Simulation summary

Within HSE06 hybrid DFT, a neutral Cd vacancy (V_{Cd}) (site 2 of 4) in Hg₃Cd₄S₆Se (R3m) (42-atom cell) (remark: doubtful: the moment doesn't fit the electron count, so bands are partly filled on this k-mesh) is found to have a calculated largest energy gap near the Fermi level of 0.728 eV, a calculated ε(lowest unoccupied) − ε(highest occupied) of 0.000 eV, a net spin magnetic moment per cell of 1 μ_B and a highest spin moment of any atom of 0.122 μ_B. Within DSH, a Pt dopant on a Ca site (Pt_{Ca}) in orthorhombic CaGeO₃ perovskite (1 in 8) is found to have a calculated largest energy gap near the Fermi level of 3.443 eV and a calculated ε(lowest unoccupied) − ε(highest occupied) of 3.443 eV. Within rVV10, SnPb₄S₅ (C2/m) is found to have a calculated largest energy gap near the Fermi level of 0.249 eV and a calculated ε(lowest unoccupied) − ε(highest occupied) of 0.249 eV. In experiments on Pb0.8Sn0.2S (alloy, Pnma), the band gap is 1.22 eV (295 K, diffuse reflectance). Within WC, Sn₄Ge₄SeTe₇ (P1) is found to have a calculated largest energy gap near the Fermi level of 0.289 eV and a calculated ε(lowest unoccupied) − ε(highest occupied) of 0.289 eV.